Calculations on Hf2TiPt9 (P-3m1) with r²SCAN yield a lowest optical phonon at the zone centre (negative if imaginary) of 66.57 cm⁻¹. With HSE06, we obtain for cubic antiperovskite Sr₃SnO a theoretical band gap of 0.22 eV. Calculations on MgZn3Si4As8 (P1) with vdW-DF3-opt2 yield a theoretical band gap of 0.98 eV. With r2SCAN+D3(BJ), we obtain for HgHBr (P1) (with the lattice vectors of HgHI) a theoretical band gap of 2.06 eV. Calculations on cubic BAs (pressurized to 6 GPa) with r²SCAN (remark: without LO-TO splitting) yield a highest zone-center phonon frequency of 725 cm-1. Measurements on BAs (zinc blende, F-43m) at ambient pressure find a highest zone-centre phonon of 698 cm⁻¹ (single crystal, 294 K, Raman spectroscopy). Calculations on RbNaMgO₂ (C2/c) (+3% equibiaxial strain in (001)) with TM yield a theoretical band gap of 2.53 eV. With PBEsol+SOC, we obtain for Ta₆PtSn (Pm-3) (remark: doubtful: the average over energy may be far from the value at the Fermi level itself, and can even change the other way) a density of states within about 0.2 eV of the Fermi level of 1.216 states/eV per atom. Calculations on MgHgO₂ (R-3m) with WC yield a formation energy of -1.64 eV/atom. Calculations on CsLiOsO₄ (I-4) with PBEsol yield an elastic constant C33 of 31.35 GPa, an elastic constant C44 of 4.02 GPa, a Poisson's ratio (Hill average) of 0.318, a longitudinal speed of sound in a polycrystal of 2.348 km/s, a transverse speed of sound in a polycrystal of 1.214 km/s and an elastic Debye temperature of 146.5 K. With HISS, we obtain for rutile TiO2 (P42/mnm) a theoretical smallest direct gap of 4.196 eV. In the lab, it shows a smallest direct gap of 3.2 eV (rutile). With PBEsol, we obtain for PtPd₂ (P-3m1) ((0001)-plane biaxial strain: +3%, cell clamped out of plane) a density of states within about 0.2 eV of the Fermi level of 2.064 states/eV per atom, a mean Fermi velocity of 2.881 10⁵ m/s, an energy relative to the unstrained cell of 39.33 meV/atom and a mean in-plane stress, positive in tension of 13.01 GPa. Calculations on MgY2O4 (Cmce) with r²SCAN yield a volume of 12.2 Å³/atom. With PBEsol, we obtain for TiNb₂WN₄ (Pmm2) an elastic Debye temperature of 717.2 K. Calculations on chalcopyrite MgSnP₂ with HSE06 yield a theoretical smallest direct gap of 2.104 eV. With MACE-MPA-0 (machine-learned potential), we obtain for CsNaOsO4 (I-4) a volume of 23.8 Å³/atom. With QSGW, we obtain for ZnHfN₂ (P3m1) (pressurized to 15 GPa) a theoretical smallest direct gap of 4.348 eV. Calculations on Hf₂ZrS₂Se₂Te₂ (C2/m) with rev-vdW-DF2 yield a volume of 26.8 Å³/atom. Calculations on Rb₅AuO₂Te (P4/mmm) with HSE06 (remark: without LO-TO splitting) yield a highest zone-center phonon frequency of 587 cm-1. Calculations on MgCd₄S₂Te₃ (R3m) with LAK (remark: doubtful: it includes the strain energy of another functional's geometry) yield a formation energy of -0.78 eV/atom. With HSE06, we obtain for MgZn₂C₃N₆ (C2/m) (remark: doubtful: it includes the strain energy of another functional's geometry) an energy of mixing from MgCN2 and ZnCN2 in the R-3m structure of 0.460 meV/atom. With HSE06, we obtain for K2GeH6 (Fm-3m) a lowest optical phonon at the zone centre (negative if imaginary) of 116.2 cm⁻¹. Calculations on Ag₂CdSiSe₂Te₂ (C2) with r²SCAN yield a mean electron effective mass of 0.11 m_e. With PET-MAD-S 1.6 (machine-learned potential), we obtain for RaTe₃ (P-42₁m) (remark: doubtful: it relaxed to a cell whose proportions differ from the given one's by over 8%) a formation energy of -1.02 eV/atom. With MACE-MPA-0 (machine-learned potential), we obtain for BaSnN (P4₂/mmc) a bulk modulus of 40 GPa. Calculations on Ba₂BO₃Br (P321) with HSE06 yield a theoretical band gap of 4.09 eV. Calculations on Zr₃Sc₃Ru₂Pd₄ (I4/mmm) (+1.6% equibiaxial strain in (110)) with HSE06 (remark: doubtful) yield an energy relative to the unstrained cell of 7.802 meV/atom. Calculations on In₂NSb (R3m) with r²SCAN yield a density of 6.290 g/cm³, a mean distance to the nearest neighbour of 2.349 Å, a lattice constant a of 3.956 Å, a lattice constant c of 21.35 Å and a mean distance from the Sb site to its 4 nearest neighbours of 2.799 Å. With HSE06+D3(BJ), we obtain for InSnS₃ (P-31m) (remark: without LO-TO splitting) a highest zone-center phonon frequency of 367 cm-1. With PBEsol, we obtain for KGaO₂ (I-42d) a bulk modulus of 66 GPa. Calculations on Sc₂SeTe (R-3m) with SOGGA yield a formation energy of -1.42 eV/atom. With r²SCAN, we obtain for Cu₄In₃AuSn₄ (I-42m) a volume of 20.8 Å³/atom. With HSE06, we obtain for TiCuAl2 (P4/mmm) a density of states within about 0.2 eV of the Fermi level of 0.300 states/eV per atom and a mean Fermi velocity of 6.904 10⁵ m/s.